USi2 (I41/amd); revPBE+D3 (remark: in its own antiferromagnetic order); net magnetic moment: 0.00 μB per atom
FeGeH₆O₆ (P1); B3LYP; net magnetic moment: 0.14 μB per atom
CsOs2O6 (Fd-3m); vdW-DF2; net magnetic moment: 0.00 μB per atom
2-manganese tetraphosphide; DFT (LDA); net magnetic moment: 0.00 μB per atom
β-Ti3Au (Pm-3n); revPBE; net magnetic moment: 0.00 μB per atom
L12 Rh₃Ta; B3LYP; net magnetic moment: 0.00 μB per atom
cementite (Fe3C) (Pnma); DFT-PBE; net magnetic moment: 1.38 μB per atom [expt.: saturation moment per atom 1.2 μB (cementite, 291 K, average per Fe atom at 18 C)]
CdCl2-type iron dichloride; r2SCAN+rVV10 (remark: in its own antiferromagnetic order); net magnetic moment: 0.00 μB per atom [expt.: saturation moment per atom 1.467 μB (single crystal, in a saturating field, 4.2 K, saturation magnetisation above the metamagnetic transition)]
B20 manganese silicide (P2₁3); AM05; net magnetic moment: 0.43 μB per atom [expt.: saturation moment per atom 0.2 μB (cubic B20, single crystal, SQUID magnetometry)]
KYbSiS4 (P21); vdW-DF3-opt2; net magnetic moment: 0.13 μB per atom
Ta (Im-3m); revPBE+D3; net magnetic moment: 0.00 μB per atom
NaVSi2O6 (C2/c); BEEF-vdW (remark: in its own antiferromagnetic order); net magnetic moment: 0.00 μB per atom
IrMnSn (F4̄3m); B3LYP (remark: in its own antiferromagnetic order); net magnetic moment: 0.00 μB per atom
molybdenum (Mo); DFT-PBE; net magnetic moment: 0.00 μB per atom
BaO₁₁V₆ (P6₃/mmc); revPBE; net magnetic moment: 0.56 μB per atom
AlNi₂Ti (Fm3̄m); optB88-vdW; net magnetic moment: 0.00 μB per atom
BaGd₂O₅Zn (Pnma); r2SCAN+D3 (remark: in its own antiferromagnetic order); net magnetic moment: 0.00 μB per atom
cadmium selenochromite spinel; rVV10; net magnetic moment: 0.86 μB per atom [expt.: saturation moment per atom 0.771 μB (spinel, 4 K)]
Ge₃Mo₅ (P6₃/mcm); PBE+D3; net magnetic moment: 0.00 μB per atom
terbium manganite (TbMnO₃) (Pnma); r2SCAN+U (remark: 4f moments left out); net magnetic moment: 0.80 μB per atom
cubic GaS₈V₄; revPBE+D3; net magnetic moment: 0.08 μB per atom [expt.: saturation moment per atom 0.062 μB]
AlNbNi₂ (Fm3̄m); vdW-DF2; net magnetic moment: 0.00 μB per atom
B20 chromium monosilicide; DFT-r2SCAN; net magnetic moment: 0.30 μB per atom
rutile FeF2 (P42/mnm); revPBE+D3 (remark: D3 may have made this false; in its own antiferromagnetic order); net magnetic moment: 0.00 μB per atom [expt.: FeF2 (amorphous): saturation moment per atom 1.3 μB (film, approximate; saturated at high field, below 21 K, magnetization)]